Simulation summary

We ran PBE on a neutral Sc vacancy (site 1 of 2) in cubic Sc2O3 in Ia-3 (40-atom cell) and found that its total spin moment per cell is 3 μ_B and its largest local magnetic moment (spin contribution) is 0.469 μ_B. When ordered Sn₀.₅Si₂Ge₁.₅C in Cm is calculated with PET-OMAD-S (machine-learned potential), the softest optical mode frequency at q = 0 (negative if unstable) is 86.79 cm-1. When a neutral Ge-on-Zn antisite defect (GeZn) in zinc germanium dinitride in R3m (28 atoms/cell) is calculated with PBE, the mean outward displacement of first-shell atoms from the defect site is -0.112 Å and the largest displacement magnitude among host-lattice atoms is 0.121 Å. We ran PBE on a (001) film of NiSi (about 8 Å thick, with Ti for the outermost Ni) and found that its E_vac − EF is 3.72 eV. We ran r2SCAN on In substituting for Sn in SnSi2 in I-4m2 (1 in 10) and found that its energy of substitution is 0.60 eV. When a two-dimensional crystal of MoReS₄ in Pm (2L) is calculated with WC, the mean density of states in a window of roughly ±0.2 eV centred on EF is 0.480 states/eV per atom. We ran r2SCAN on ordered Ta₀.₅Nb₀.₅P in Cm and found that its a is 11.90 Å, its b lattice parameter is 3.326 Å and its unit-cell parameter c is 10.01 Å. We ran HSE06@PBE on a (110)-oriented surface of ordered SrSe₀.₅S₀.₅ in P4/mmm (film thickness 15.5 Å) and found that its E_vac − E_CBM is 1.83 eV. When Re2RuPtSi2 in Pmn21 is calculated with PBEsol, the a is 3.943 Å, the b lattice parameter is 5.851 Å, the unit-cell parameter c is 7.091 Å, the density is 14.71 g/cm3, the mean nearest-neighbor separation is 2.356 Å and the shortest interatomic distance is 2.321 Å. When cubic TiS2 in Fd-3m is calculated with HSE06, the calculated direct gap Eg,dir is 0.227 eV. When substitutional Ag on the Cu site (AgCu) (site 1 of 2) in epsilon-Cu₃Sn in Pmmn (with 4.17% silver) is calculated with PBEsol, the a is 4.295 Å, the b lattice parameter is 5.488 Å, the unit-cell parameter c is 4.769 Å, the mean dopant–neighbour distance over the 12 closest atoms is 2.764 Å and the relative change in volume per atom is 1.432 %. When HfTiTe10 in Amm2 is calculated with PBE+D3(BJ), the mean density of states in a window of roughly ±0.4 eV centred on EF is 0.218 states/eV per atom. When a neutral missing Al atom (VAl) (site 2 of 2) in rhombohedral tetraaluminium tricarbide in R-3m (28 atoms/cell) is calculated with LDA, the calculated max. energy gap near EF is 1.748 eV and the calculated E_gap (HOMO-LUMO) is 0.000 eV. In experiments on undoped Al4C3 (R-3m), the band gap is 2.3 eV (single crystal, optical absorption). When ordered Sn₀.₂₅Si₀.₇₅O₂ in C2/m is calculated with r2SCAN, the directionally averaged hole effective mass (harmonic mean) is 1.331 mₑ. We ran rev-vdW-DF2 on a two-dimensional crystal of graphite (carbon) in P6₃/mmc (3L) (remark: doubtful) and found that its E_vac − EF is 4.58 eV. When C (graphene, P63/mmc) is measured, the work function is 4.6 eV (monolayer). We ran HSE06@PBE on AlGaO3 in R-3 and found that its calculated energy band gap is 5.88 eV. Experiment gives AlGaO3 (alloy, R-3c) a band gap of 6.45 eV (film, XPS energy-loss onset). When substitutional Hg on the Cd site (HgCd) (site 5 of 7) in ordered Cd₀.₈₇₅Zn₀.₁₂₅Se in P3m1 (1 of 21 replaced) is calculated with PBEsol, the a is 4.264 Å, the unit-cell parameter c is 27.99 Å, the mean dopant–neighbour distance over the 4 closest atoms is 2.648 Å and the relative change in volume per atom is 0.139 %. We ran PBEsol on a neutral missing Ge atom (VGe) (site 4 of 6) in SnGe₆C in P3m1 (32 atoms/cell) and found that its mean density of states in a window of roughly ±0.4 eV centred on EF is 0.235 states/eV per atom. We ran PET-OMat-S+D3(BJ) (machine-learned potential) on the (11-20) surface of In4AlAs2Sb3 in R3m (6.8 Å film) and found that its surface energy σ is 0.61 J/m^2. When a (10-10)-oriented surface of wurtzite aluminium nitride in P6₃mc (film thickness 8.1 Å) is calculated with PBE, the E_vac − E_CBM is 3.12 eV. In experiments on AlN (P63mc), the electron affinity is 1.9 eV. When a (010)-oriented surface of NbWB₂ in Amm2 (film thickness 4.8 Å) is calculated with PBE, the mean density of states in a window of roughly ±0.2 eV centred on EF is 0.740 states/eV per atom. When ordered ZnS₀.₅Se₀.₅ in P3m1 is calculated with LDA, the calculated energy band gap is 1.37 eV. We ran PBEsol on cubic zinc monoselenide (remark: doubtful) and found that its static dielectric constant κ is 10.3. Experiment gives it a static permittivity of 9.1 (cubic, 300 K). We ran PBE+D3(BJ) on the (0001) surface of InGaO3 in R-3 (18.8 Å film) and found that its E_vac − E_CBM is 4.53 eV. When a (11-20)-oriented surface of ordered Cd₀.₄Hg₀.₂Zn₀.₄S in R3m (film thickness 8.0 Å) is calculated with r²SCAN+rVV10, the E_vac − E_CBM is 4.27 eV. When a neutral missing Ru atom (VRu) (next to 4 Al and 4 Ru) in Ru₃Al in Fm-3m (32 atoms/cell) is calculated with LDA, the mean density of states in a window of roughly ±0.4 eV centred on EF is 1.151 states/eV per atom. We ran HSE06 on a (100)-oriented surface of ordered Ga₀.₂Al₀.₈P in I-4m2 (film thickness 7.8 Å) and found that its ionization energy is 6.19 eV. We ran PBE+D3(BJ) on SrBi₂O₄ in C2/m and found that its average interlayer distance d is 9.572 Å. When Si₂CGe in P3m1 is calculated with r²SCAN+D3(BJ)-ATM, the mean density of states in a window of roughly ±0.4 eV centred on EF is 0.116 states/eV per atom. When a two-dimensional crystal of Zn₃CoBr₈ is calculated with LDA (remark: doubtful: it includes the strain energy of another functional's geometry), the mixing energy relative to isostructural CoBr₂ and ZnBr₂ sheets is 0.391 meV per atom. When the (110) surface of PdFe3 in Fm-3m (8.3 Å film) is calculated with PBE, the E_vac − EF is 4.46 eV. We ran HSE06@PBE on ZnTe in F-43m and found that its calculated max. energy gap near EF is 1.985 eV and its calculated E_gap (HOMO-LUMO) is 1.985 eV. Experiment gives it a band gap of 2.25 eV (sphalerite, at Γ).